{"formula": "TaTi3Si4", "sg": "Pmmm, orthorhombic", "xc": "PET-OMat-S (machine-learned potential)", "volume [Å³ per atom]": 15}
{"formula": "ordered MgS0.75Se0.125Te0.125", "sg": "Cm, monoclinic", "xc": "SevenNet-l3i5+D3(BJ) (machine-learned potential)", "volume [Å³ per atom]": 24}
{"formula": "body-centered cubic Nb", "xc": "MACE-MPA-0 (machine-learned potential)", "volume [Å³ per atom]": 18, "experimental value": "volume = 18.07 Å³/atom (diffraction)"}
{"formula": "CaBi2O6", "sg": "Pmn2_1, orthorhombic", "xc": "MACE-MPA-0 (machine-learned potential)", "volume [Å³ per atom]": 15}
{"formula": "Cs3Rb5O4", "sg": "Cm", "xc": "DFT-PBEsol", "volume [Å³ per atom]": 33}
{"formula": "ordered Al0.25In0.5Ga0.25As0.5Sb0.5", "sg": "Pmm2, orthorhombic", "xc": "PBE+D3(BJ)", "volume [Å³ per atom]": 29}
{"formula": "ordered Mg0.25Cd0.75O", "sg": "Pm-3m, cubic", "xc": "DFT-PBEsol", "volume [Å³ per atom]": 12}
{"formula": "Te2Se", "sg": "P1, triclinic", "xc": "DFT-PBE", "volume [Å³ per atom]": 32}
{"formula": "W3MoSe8", "sg": "Pm", "xc": "PBE+D3(BJ)", "volume [Å³ per atom]": 20}
{"formula": "CuAlW2O8", "sg": "C2/c, monoclinic", "xc": "PET-MAD-S 1.6 (machine-learned potential)", "volume [Å³ per atom]": 10}
{"formula": "In4Sb3N", "sg": "P-43m, cubic", "xc": "DFT-PBEsol", "volume [Å³ per atom]": 29}
{"formula": "Cd2ZnS2Se", "sg": "P3m1, trigonal", "xc": "MACE-MPA-0 (machine-learned potential)", "volume [Å³ per atom]": 25}
{"formula": "3C-Ag", "xc": "PW91", "volume [Å³ per atom]": 18, "experimental value": "volume = 17.06 Å³/atom (diffraction)"}
{"formula": "CuGaI4", "sg": "C2/m, monoclinic", "xc": "PBE+D3(BJ)", "volume [Å³ per atom]": 31, "experimental value": "CuGaI4 (I-4): volume = 35.91 Å³/atom (diffraction)"}
{"formula": "ordered RuNiSi0.5Ge0.5", "sg": "P3m1, trigonal", "xc": "DFT-PBE", "volume [Å³ per atom]": 13}
{"formula": "ordered Ge0.25Sn0.75O2", "sg": "Pmmm, orthorhombic", "xc": "DFT-PBE", "volume [Å³ per atom]": 12}
{"formula": "MoP4", "sg": "C2/c, monoclinic", "xc": "DFT-PBEsol", "volume [Å³ per atom]": 16}
{"formula": "Mg3Si2GeN6", "sg": "P31m, trigonal", "xc": "PET-OMAD-S (machine-learned potential)", "volume [Å³ per atom]": 11}
{"formula": "ZrVS8", "sg": "P422", "xc": "DFT-PBEsol", "volume [Å³ per atom]": 18}
{"formula": "Ga3Al3As3Sb2P", "sg": "P31m, trigonal", "xc": "WC", "volume [Å³ per atom]": 24}
{"formula": "TaNbN2", "sg": "Pmc21", "xc": "DFT-PBE", "volume [Å³ per atom]": 13}
{"formula": "PdNiSi2", "sg": "Pmc21", "xc": "DFT-PBEsol", "volume [Å³ per atom]": 13}
{"formula": "ordered Sc0.75In0.25N", "sg": "Pm-3m, cubic", "xc": "DFT-PBE", "volume [Å³ per atom]": 12}
{"formula": "CoAg", "sg": "P-6m2, hexagonal", "xc": "MACE-MPA-0 (machine-learned potential)", "volume [Å³ per atom]": 15}